First-principles data

When orthorhombic Ag₆AlAs (space group Pmm2) is calculated with MACE-MPA-0 (machine-learned potential) (remark: without LO-TO splitting), the highest Γ-point phonon frequency is 196 cm^-1.

When orthorhombic ordered Hf₀.₂₅Zr₀.₂₅Ti₀.₅O₂ (space group C222) is calculated with DFT (PBEsol) (remark: without LO-TO splitting), the highest Γ-point phonon frequency is 843 cm^-1.

We ran MACE-MPA-0 (machine-learned potential) on Hf4AuMgAl6 (space group C2/m) (remark: without LO-TO splitting) and found that its highest Γ-point phonon frequency is 441 cm^-1.

When unstrained MoSi2 (I4/mmm) is measured, the highest zone-centre phonon is 440 cm⁻¹ (Raman scattering). We ran DFT (PBE) on α-MoSi2 (space group I4/mmm) (-2.4% uniaxial strain along [001]) (remark: without LO-TO splitting) and found that its highest Γ-point phonon frequency is 458 cm^-1.

We ran DFT (PBE) on trigonal YScAlN₃ (space group P3m1) (using the YScGaN₃ cell parameters) (remark: without LO-TO splitting) and found that its highest Γ-point phonon frequency is 621 cm^-1.

When unstrained Ga2S3 (Cc) is measured, the highest zone-centre phonon is 411 cm⁻¹ (powder, infrared spectroscopy). We ran DFT (PBE) on Ga2S3 (space group R-3c) (+3.6% biaxial strain in the (0001) plane, other dimensions held) (remark: without LO-TO splitting) and found that its highest Γ-point phonon frequency is 304 cm^-1.

When trigonal PbCdSnH₂ (space group P3m1) is calculated with vdW-DF-cx (remark: without LO-TO splitting), the highest Γ-point phonon frequency is 1311 cm^-1.

When tetragonal TaSbS₅ (space group I4mm) is calculated with SevenNet-l3i5 (machine-learned potential) (remark: without LO-TO splitting), the highest Γ-point phonon frequency is 499 cm^-1.